Simulation summary

Calculations on Hg4Zn4S5Se3 (space group Cm, No. 8) (+1% uniaxial strain along [100]) with WC yield a calculated energy gap of 0.59 eV.
With DFT-LDA, we obtain for HfWO5 (space group Pmn21, No. 31) a calculated energy gap of 0.65 eV.
With GGA-PBEsol, we obtain for AgCu3Co2Sb2 (space group R3m) a calculated energy gap of 0.00 eV.
With HSE06+D3(BJ), we obtain for LiAgSiSe3 (space group Cc, No. 9) (at 6 GPa) a calculated energy gap of 1.17 eV.
As measured, unstrained ZnS0.5Te0.5 (alloy) has a band gap of 2.36 eV. With HSE, we obtain for ordered ZnS0.5Te0.5 (space group R3m, No. 160) (+1.5% uniaxial strain along [0001]) a calculated energy gap of 1.16 eV.
Calculations on zinc-blende SnC (space group F-43m, No. 216) (at 4 GPa) with GW (G0W0@PBE) yield a calculated energy gap of 1.24 eV.
With GGA-PBEsol, we obtain for CdZnS2 (space group P3m1) a calculated energy gap of 1.29 eV.
Calculations on a sheet of NbW3S8 (-1.2% uniaxial strain along a shortest lattice vector) with r²SCAN yield a calculated energy gap of 0.00 eV.
When unstrained AgO (P21/c) is measured, the band gap is 1.1 eV (upper end of a quoted experimental range). Calculations on monoclinic AgO (+1.6% biaxial strain in the (001) plane, other dimensions held) with GGA-PBE (remark: doubtful: the gap is so narrow that the bands may be crossed or inverted) yield a calculated energy gap of 0.14 eV.
With HSE06@PBE, we obtain for Ga6AlAs6Sb (space group Cm, No. 8) (at 2 GPa) a calculated energy gap of 1.22 eV.
In experiments on Ga0.25Al0.75As (alloy, F-43m), the band gap is 2.0 eV (300 K, indirect, Schottky barrier photoresponse). With HSE, we obtain for ordered Ga0.25Al0.75As (space group Cm, No. 8) (Cm order with 46% unlike pairs) a calculated energy gap of 2.11 eV.
Calculations on Hg2ZnS3 (space group I-4m2, No. 119) with GGA-PBEsol (remark: doubtful: the gap is so narrow that the bands may be crossed or inverted) yield a calculated energy gap of 0.07 eV.
With GGA-PBE, we obtain for InAlSb2 (space group P3m1) a calculated energy gap of 0.18 eV.
Measurements on unstrained InP (zinc blende, F-43m) find a band gap of 1.34 eV (300 K). With GW (G0W0@LDA), we obtain for zinc-blende InP (space group F-43m, No. 216) (+1.5% uniaxial strain along [110]) a calculated energy gap of 1.07 eV.
Calculations on AlB5As6 (space group Pm, No. 6) with DFT-LDA yield a calculated energy gap of 0.47 eV.
With HSE06@PBE, we obtain for In5GaTe2Se4 (space group P3m1, No. 156) (remark: doubtful: the gap is so narrow that the bands may be crossed or inverted) a calculated energy gap of 0.14 eV.
With GW (G0W0@PBE), we obtain for cubic perovskite KMgF3 (space group Pm-3m, No. 221) a calculated energy gap of 11.04 eV.
With HSEsol, we obtain for ordered Ge0.5Si0.5O2 (space group P21, No. 4) (+1% uniaxial strain along [100]) a calculated energy gap of 6.42 eV.
With GGA-PBE, we obtain for BaCoCO2 (space group P4/mmm, No. 123) a calculated energy gap of 0.00 eV.
Measurements on Si3N4 (P31c) find an optical gap of 5.6 eV (powder, diffuse reflectance edge). With HSE06@PBE, we obtain for alpha-Si3N4 (space group P31c) a calculated energy gap of 6.13 eV.
Experiment gives unstrained SrTiO3 (Pm-3m) a band gap of 3.22 eV (ellipsometry). With GW (G0W0@PBE), we obtain for cubic SrTiO3 (space group Pm-3m, No. 221) (-1% uniaxial strain along [001]) a calculated energy gap of 3.30 eV.
Calculations on ordered Ta0.5Nb0.5N (space group Pmm2, No. 25) (+3% biaxial strain in the (001) plane) with r²SCAN yield a calculated energy gap of 0.00 eV.
Measurements on AgNbO3 (phase not stated) find a band gap of 2.7 eV. Calculations on T-phase AgNbO3 with HSE06@PBE yield a calculated energy gap of 2.80 eV.
With HSE06@PBE, we obtain for K2Na2OI2 (space group I4/mmm) (+3.6% biaxial strain in the (001) plane, other dimensions held) a calculated energy gap of 2.93 eV.